Sn2SSe [R-3m, No. 166], (11-20) surface plane, 6.2 Å film by DFT (PBE) → computed band-gap energy 0.00 eV
CuO [P42/mmc, No. 131], (101) surface plane, 5.0 Å film by DFT (PBEsol) → ⟨d_NN⟩ 1.848 angstrom, vertical distance between the film's topmost and bottommost nuclei 3.539 angstrom, shortest interatomic distance d_min 1.823 angstrom
HfSn2SiO8 [P-1, No. 2] by PBE0 → computed band-gap energy 4.72 eV
BAs, neutral As vacancy in a sheet, 32-atom cell by PBEsol+D3(BJ) → computed occupied-unoccupied gap 0.244 eV
CoNiGeSi [Pmc21, No. 26] by DFT-LDA (remark: doubtful: it includes the strain energy of another functional's geometry) → heat of formation -0.46 eV per atom
Ge3Si3N8 [R-3m], neutral Ge vacancy (4-fold site), 28-atom cell by DFT (PBE) (remark: doubtful) → M_tot per cell 0.112 μB, largest atomic spin magnetic moment 0.035 μB
NiAs-type CrSb, (11-20) surface plane, 5.9 Å film by DFT-LDA → N(E) within ~0.2 eV of E_F 0.623 states/eV per atom, spin polarization near the Fermi level 37.97 %, largest atomic spin magnetic moment 3.764 μB
Hf2S3Se [Cm], sheet, 3 layers by PBEsol+D3(BJ) → cleavage energy 0.69 J/m2
Ga2Al2SbP3 [P3m1, No. 156] by DFT-LDA (remark: doubtful: it includes the strain energy of another functional's geometry) → energy relative to the composition-weighted average of GaAlP2 and GaAlSb2 in their P3m1 forms 75.64 meV per atom
WC-type NbN, (11-20) surface plane, 5.9 Å film by DFT-LDA (remark: doubtful: it includes the strain energy of another functional's geometry) → surface energy σ 3.42 J/m2
HfTiO4 [P4/nbm] by DFT (PBE) → highest Γ-point phonon frequency of the simulation cell 731.7 cm-1
Si6CN7 [P3, No. 143], far pair by PBEsol0 (remark: doubtful: the moment doesn't fit the electron count, so bands are partly filled on this k-mesh) → computed widest DOS gap near the Fermi level E_F 3.016 eV, computed occupied-unoccupied gap 0.000 eV, M_tot per cell 1 μB, largest atomic spin magnetic moment 0.384 μB
HfZrSn2Si4O16 [P-4m2] by MACE-MPA-0 (machine-learned potential) → G_VRH 88.50 GPa, E_Hill 231.6 GPa, highest Γ-point phonon frequency of the simulation cell 1012 cm-1, energy relative to the composition-weighted average of HfSnSi2O8 and ZrSnSi2O8 in their I-4m2 forms 0.541 meV per atom
Ta2Sn2Se7S, sheet by r2SCAN meta-GGA → ⟨d_NN⟩ 2.581 angstrom, thickness d from the bottommost to the topmost atom 3.125 angstrom, length of lattice vector a 7.323 angstrom, lattice parameter b 13.52 angstrom, mean nearest-neighbour (NN) distance of sulfur for a coordination number of 3 2.558 angstrom, mean nearest-neighbour (NN) distance of selenium for a coordination number of 3 2.681 angstrom
Sc3RuC4 [Immm], (100) surface, 6.6 Å film by r2SCAN+D3(BJ)-ATM → WF 3.53 eV
TaWS4 [P-6m2, No. 187] by rev-vdW-DF2 → N(E) within ~0.4 eV of E_F 0.332 states/eV per atom
Sr2N [R-3m, No. 166], (11-20) surface plane, 5.7 Å film by r2SCAN+D3(BJ) → surface energy σ 0.81 J/m2
GaAlO3 [R-3], (0001) surface, 8.9 Å film by DFT (PBE) → VBM depth below vacuum 6.54 eV
Sn3Se2Te [P-3m1, No. 164] by DFT (PBE) → length of lattice vector a 4.360 angstrom, c 10.68 angstrom
Ge2ZrTiO8 [P2/m, No. 10] by DFT (PBEsol) → computed band-gap energy 1.25 eV
HfSn2STe3Se2, sheet by DFT (PBEsol) → ⟨d_NN⟩ 2.707 angstrom, thickness d from the bottommost to the topmost atom 4.111 angstrom, length of lattice vector a 3.738 angstrom, lattice parameter b 20.65 angstrom, mean nearest-neighbour (NN) distance of selenium for a coordination number of 3 2.716 angstrom, mean nearest-neighbour (NN) distance of tellurium for a coordination number of 3 2.922 angstrom
Mg5ZnO6 [P31m, No. 157], neutral O vacancy (site 2 of 3), 36-atom cell, from the pure elements by MACE-MPA-0+D3(BJ) (machine-learned potential) → E_f 6.88 eV
YScPt2Bi2 [P-4m2, No. 115], Se on the Bi site (site 2 of 2), 1 in 8 by rVV10 (remark: doubtful: it includes the strain energy of another functional's geometry) → ΔE_sub 0.13 eV
HfZrTi2O8 [Pm, No. 6] by MACE-MPA-0+D3(BJ) (machine-learned potential) → bulk modulus 46 GPa
FeB-type LaSi [Pnma, No. 62] by DFT (PBEsol) → length of lattice vector a 8.358 angstrom, lattice parameter b 3.962 angstrom, c 5.985 angstrom, D_calc 5.596 g/cm³, ⟨d_NN⟩ 2.801 angstrom, shortest interatomic distance d_min 2.488 angstrom [experiment: a = 8.392, b = 3.999, c = 6.062 Å (X-ray diffraction, on the paper's own axes), density 5.43 g/cm³ (X-ray)]
half-Heusler MgCuSn, (110) surface plane, 11.0 Å film by PET-MAD-S 1.6 (machine-learned potential) → surface energy σ 1.07 J/m2
CdSn5O6 [Pmm2, No. 25], neutral Sn vacancy (site 3 of 3), 24-atom cell, from the pure elements by optB86b-vdW (remark: doubtful: it includes the strain energy of another functional's geometry) → E_f 2.89 eV
Ti2ZrS6 [P-3m1, No. 164], Bi on the Zr site, 1 in 4 by PBE+D3(BJ) → length of lattice vector a 3.496 angstrom, ⟨d⟩ from the doped site to its 6 NNs 2.656 angstrom, ΔV/V (per-atom volumes) 1.695 %
α-PbO by DFT-LDA (remark: doubtful: it includes the strain energy of another functional's geometry) → heat of formation -1.31 eV per atom [experiment: formation enthalpy -217.3 kJ/mol (litharge, 298 K)]
alpha-cristobalite GeO2 by SCAN → computed band-gap energy 4.10 eV [experiment: GeO2 (rutile, P42/mnm): band gap 4.68 eV]
FeCoN [Pmn21, No. 31], (100) surface plane, 4.2 Å film by DFT-LDA → N(E) within ~0.2 eV of E_F 1.252 states/eV per atom, spin polarization near the Fermi level -53.37 %, largest atomic spin magnetic moment 2.121 μB
Ca2AsCl [P3m1], Sc substituting for Ca (6-fold site), under +1.5% of biaxial strain in the (0001) plane (on the ordered crystal's own axes), 1 in 18 by DFT (PBE) → computed widest DOS gap near the Fermi level E_F 1.688 eV, computed occupied-unoccupied gap 0.000 eV